DFT results

| compound | space group | case | measured | theory | remark | result |
|---|---|---|---|---|---|---|
| gamma-trigermanium tetranitride | - | P = 2.5 GPa | Ge3N4 (Fd-3m) at ambient pressure: refractive index 2.4 (Brillouin scattering combined with laser ultrasonics) | DFT-r2SCAN | - | lowest zone-center optical phonon frequency (negative if imaginary) 157.0 1/cm; orientationally averaged electronic relative permittivity ε_r,∞ 6.239; long-wavelength refractive index n_∞ averaged over polarisation directions 2.498; n_e − n_o 0.000 |
| tetragonal ordered NiGa0.25Al0.75 | P4/mmm, tetragonal | - | - | DFT-r2SCAN | - | bulk resistivity at room temperature 7 μΩ cm |
| tetragonal InBN2 | P-4m2, tetragonal | P = 3 GPa | - | GW (G₀W₀@PBEsol) | - | calculated bandgap 1.6 eV |
| monoclinic ordered In0.5Ga0.5BiS | Cm, monoclinic | shear strain of +2.25% between the [001] and [010] directions | - | HSE06+D3(BJ) | - | calculated bandgap 0.8 eV |
| orthorhombic ScTaN2O | Ima2, orthorhombic | - | - | DFT-r2SCAN | - | m_e* 0.41 m_0 |
| tetragonal KAlS2 | I-4m2, tetragonal | - | - | PBEsol on HSE06 bands+SOC | - | spherically averaged electron mobility μ_n (300 K) 55.92 cm2/V·s; in-plane (basal) electron mobility at room temperature 68.14 cm2/V·s; 300 K electron mobility along the crystallographic c-axis 31.48 cm2/V·s |
| rhombohedral ordered In0.2Ga0.2Al0.6P | R3m, rhombohedral | - | - | r2SCAN+D3(BJ) | doubtful: it includes the strain energy of another functional's geometry | formation energy from the elements -0.6 eV atom⁻¹ |
| MnCo2AuN | P4/mmm | - | - | DFT-PBEsol | - | lowest zone-center optical phonon frequency (negative if imaginary) 138.5 1/cm |
| trigonal YSc3In2N6 | P3m1, trigonal | (10-10) in-plane biaxial strain of +3% | - | HISS | - | lowest zone-center optical phonon frequency (negative if imaginary) 65.81 1/cm |
| orthorhombic La2InSi | Amm2, orthorhombic | - | - | PET-OMAD-S (machine-learned potential) | - | V/N 28 Å^3/atom |
| triclinic AlAsS3Se | P1, triclinic | - | - | SevenNet-l3i5 (machine-learned potential) | - | bulk elastic modulus 11 GPa |
| L12 TiCo3 | Pm-3m | -3.6% biaxial strain in the (111) plane, other dimensions held | - | MN15-L | doubtful | total magnetic moment per atom 0.7 Bohr magnetons per atom |
| PdNiSn4 | P4/mmm | at 2 GPa | - | LDA (VWN) | - | average DOS within approximately ±0.2 eV of the Fermi level 0.443 states/eV per atom |
| hexagonal iron cyanamide (FeCN2) | P-6m2, hexagonal | - | FeCN2 (P63/mmc): volume 10.87 Å³/atom (293 K, diffraction) | optPBE-vdW | - | V/N 10 Å^3/atom |
| monoclinic ordered SnS1.25Se0.75 | Pm, monoclinic | - | - | DFT (LDA) | doubtful: it includes the strain energy of another functional's geometry | formation energy from the elements -0.5 eV atom⁻¹ |
| tetragonal Mo2Ga | I4/mmm, tetragonal | - | - | PET-MAD-S 1.6 (machine-learned potential) | - | G_Hill 81.67 GPa; Young's modulus (Voigt–Reuss–Hill average) 210.1 GPa; elastic constant C11 265.4 GPa; elastic constant C12 120.9 GPa; elastic constant C13 120.5 GPa; elastic constant C33 223.2 GPa |